- Bi1 In1 Pb1 [Cm, #8]: DFT (r2SCAN) bulk modulus 40 GPa
- CS2 [R-3c]: HSE06+D3 volume 30.3 Å³/atom
- Mo1 Re1 S4 [Pmmn, #59]: rVV10 lowest optical phonon at the zone centre (negative if imaginary) 26.71 cm⁻¹
- O3 Sn1 Sr1 [P6<sub>3</sub>mc, #186], under 15 GPa pressure: DFT (r2SCAN) volume 13.3 Å³/atom; vs experimental value: O3 Sn1 Sr1 (Pnma) at ambient pressure: volume = 13.07 Å³/atom (diffraction)